Simulation summary

compound & space group & case & experimental value & theory & calculated E_gap [eV] \\
\hline
VMoCu14 & Imm2 & on the lattice of VMoNi14 & - & r²SCAN+rVV10 & 0.0 \\
Zn2HgMgTeSe3 & Cc & - & - & HSE12s & 1.7 \\
Na2CsAs & R-3m & - & - & r²SCAN & 0.5 \\
WMo2TaO8 & P2/m & +2.25% shear strain between [100] and [001] & - & GGA-PBEsol & 0.0 \\
Sn3SrBa2O9 & Cmmm & - & - & HSE & 2.7 \\
Zn2Hg2MgSe5 & C2221 & - & - & SOGGA & 0.3 \\
Au8Ni & I4/mmm & - & - & BEEF-vdW & 0.0 \\
AlZn3Pd4 & I4/mmm & - & - & HSE & 0.0 \\
CaS2C2O6F6 & R-3 & - & - & SOGGA & 6.6 \\
ZnTe & Pnma & at 0.5 GPa & ZnTe (zinc blende, F-43m) at ambient pressure: band gap 2.25 eV & PBE0 & 2.7 \\
CdSr4O5 & C2/m & - & - & HSE & 3.9 \\
rock-salt YN & Fm-3m & -0.75% axial strain in the [001] direction & unstrained YN (Fm-3m): band gap 1.5 eV & DD-RSH-CAM & 1.1 \\
IBr3 & P-1 & at 4 GPa & - & DD-r²SCANH & 1.8 \\
NiCo2Fe5 & I4/mmm & ε_biax = -2% in the (001) plane & - & PBEsol+DMFT & 0.0 \\
Zr2CaBaO6 & P4/mmm & - & - & GW (G0W0@HSE06) & 5.4 \\
BaScO6I & P312 & on the lattice of BaGdO6I & - & r²SCAN & 2.6 \\
Au2Ag6Sb & Immm & - & - & r²SCAN+SOC & 0.0 \\
AlGa3Se3S & P3m1 & ε_biax = +1.5% in the (0001) plane & - & HSE06+D3 & 1.8 \\
UGe2 & Cmmm & ε_biax = +3% in the (100) plane & unstrained UGe2 (Cmmm): band gap 0 eV (a metal, no gap) & LDA & 0.0 \\
Ir8Ta & I4/mmm & - & - & GGA-PBEsol & 0.0 \\
MoW3Se4Te4 & Cm & +1% axial strain in the [100] direction & - & rev-vdW-DF2 & 0.9 \\
B2 YMg & - & - & - & HSE12+SOC & 0.0 \\
C6Cl2N2S4 & P21/c & at 2 GPa & - & LDA & 0.6 \\
Cu3SrBa2As3 & R32 & ordered R32 structure with 67% unlike-atom pairs & - & GGA-PBEsol & 0.0 \\